Simulation summary

compound  symmetry  system  theory  volume per atom [Å3/atom]  measured
BaPbCl4  P4/mmm, no. 123  -  optB88-vdW  31.2  -
SrCaAg4  Cm  -  hybrid DFT (HSE06)  25.2  -
ordered W0.5Mo0.5Pt2  P4/mmm, no. 123  +2.4% strain applied along the [001] axis  optB88-vdW  15.8  -
Sn3MnO  Pm-3m, no. 221  -  DFT (PBEsol)  20.4  -
SrPbCl4  R-3m, no. 166  superlattice period 1 + 1  PET-OMat-S (machine-learned potential)  29.2  -
ordered Mg0.6Zn0.2Cd0.2  Imm2, no. 44  pressurized to 1 GPa  rMS-RPBEl  20.9  -
Heusler CeAu2In  -  -  PET-OMat-S (machine-learned potential)  22.5  volume 22.28 Å³/atom (diffraction)
MgZn2S3  I-4m2, no. 119  -  MACE-MPA-0 (machine-learned potential)  21.2  -
ZrTa7  P4/mmm, no. 123  -  SOGGA  18.0  -
AuGaS2  I-42d, no. 122  -  PBEsol+SOC  20.7  -
ZrNbB4  Immm, no. 71  -  DFT (r2SCAN)  9.7  -
KTiF2Cl2  P4/mmm, no. 123  -  DFT (r2SCAN)  21.1  -